[rev-vdW-DF2] B1 F1 S1 [No. 156]: formation enthalpy = -1.55 eV per atom
[MACE-MPA-0 (machine-learned potential)] Ag1 Au3 Zn2 [No. 123]: cell volume per atom = 16.8 A^3/atom
[PBEsol0] Cu2 Ge1 Mg1 Te4 [No. 82] (remark: doubtful): calculated bandgap = 1.40 eV
[HSEsol] sodium indate [No. 160]: cell volume per atom = 12.4 A^3/atom
[DFT-PBEsol] Ca3La3AlGa2Si3 [C2]: cell volume per atom = 25.3 A^3/atom
[r2SCAN+D3(BJ)-ATM] Cs1 F6 Li1 Zr1 [No. 149]: formation enthalpy = -3.67 eV per atom
[rVV10] 2H-niobium(IV) selenide, sheared by +4.5% between the [1-100] and [0001] axes: frequency of the lowest Γ-point optical mode (negative values denote imaginary frequencies) = 12.39 cm⁻¹
[PET-OMat-S+D3(BJ) (machine-learned potential)] Al2 Ga1 N3 [No. 119], [001] axis strained uniaxially by -1.5%: cell volume per atom = 10.7 A^3/atom
[PET-OMAD-S (machine-learned potential)] Ga2 Mg6 N1 [No. 225]: polycrystalline longitudinal sound velocity = 5.549 km s⁻¹, aggregate shear-wave velocity VS = 3.169 km s⁻¹, θD^el = 403.0 K
[DFT-r2SCAN] C1 Cu1 N1 S1 [No. 186]: average high-frequency dielectric constant = 4.587, long-wavelength refractive index n∞ averaged over polarisation directions = 2.142, refractive index difference ne − no = 0.562
[DFT-HSE06] As1 Au1 [No. 63], constrained to the AuSb lattice (remark: doubtful: it relaxed to a cell whose proportions differ from the given one's by over 8%): calculated bandgap = 0.00 eV
[MS1] ordered In3P0.5Sb0.5Bi2 [No. 156]: formation enthalpy = -0.01 eV per atom
[HSE03+SOC] TaW2 [Cmme]: density of states N(E) averaged over approximately EF ± 0.2 eV = 0.492 states/eV per atom
[SevenNet-0 (machine-learned potential)] Nb2Pt3Zn [P4/mmm]: highest zone-center phonon frequency of the computed cell = 187.5 cm⁻¹
[HISS] Hf3 Rh1 [No. 225], constrained to the Nb3Rh lattice (remark: without LO-TO splitting): top zone-centre optical mode = 188 cm⁻¹
[DFT-PBEsol] As2 Ga2 In1 N1 [No. 44]: cell volume per atom = 19.8 A^3/atom
[SCAN] Al2 As4 Ca3 [No. 15] (remark: doubtful: it includes the strain energy of another functional's geometry): formation enthalpy = -1.10 eV per atom
[DFT-r2SCAN] Sc4Nb4Sn3Ge [I4mm] (remark: without LO-TO splitting): top zone-centre optical mode = 249 cm⁻¹
[EAM (force field)] fcc palladium, [110] axis strained uniaxially by +1.2%: strain energy per atom = 0.653 meV/atom, uniaxial stress (+ tensile, − compressive) = 1.148 GPa
[LAK] α-iron disilicide, [001] axis strained uniaxially by +2%: density of states N(E) averaged over approximately EF ± 0.2 eV = 0.379 states/eV per atom, average Fermi velocity = 2.662 10⁵ m/s, strain energy per atom = 6.386 meV/atom, uniaxial stress (+ tensile, − compressive) = 8.320 GPa
[PET-OMAD-S (machine-learned potential)] Mg1 Pd2 Pt1 [No. 123]: K0 = 171 GPa
[DFT-HSE06] Ta3W5 [P4/mmm]: calculated bandgap = 0.00 eV
[SevenNet-0 (machine-learned potential)] Nb2 O8 Ti1 V1 [No. 71]: θD^el = 504.7 K
[DFT-HSE06] 2H-molybdenum(IV) telluride [No. 194], sheared by +3.6% between the [11-20] and [0001] axes: calculated minimum direct band gap = 1.419 eV [experiment: unstrained MoTe2 (P63/mmc): smallest direct gap = 1.06 eV (spectroscopic ellipsometry)]
[DFT-HSE06] ordered Ta0.5Nb2.5Ir [No. 139]: cell volume per atom = 16.9 A^3/atom
[MACE-MPA-0 (machine-learned potential)] Bi1 I1 O6 Rb2 [No. 225]: frequency of the lowest Γ-point optical mode (negative values denote imaginary frequencies) = 99.81 cm⁻¹
[HISS] Lu1 Rb2 S4 Sc1 [No. 164]: calculated bandgap = 3.48 eV
[DFT-r2SCAN] Se2 Tl1 Y1 [No. 194]: total (electronic + ionic) dielectric constant = 21.5
[r2SCAN-L] Cs1 Se2 Y1 [No. 166]: electron band mass = 0.50 m_0
[BEEF-vdW] Cu2 La1 Sc1 [No. 123]: density of states N(E) averaged over approximately EF ± 0.2 eV = 0.941 states/eV per atom, average Fermi velocity = 3.625 10⁵ m/s
[optB88-vdW] Na2IrNi [R3m]: calculated bandgap = 0.00 eV
[MS-PBEl] N2 Te1 Zr2 [No. 194], ε_biax = -2% in the (0001) plane: cell volume per atom = 16.3 A^3/atom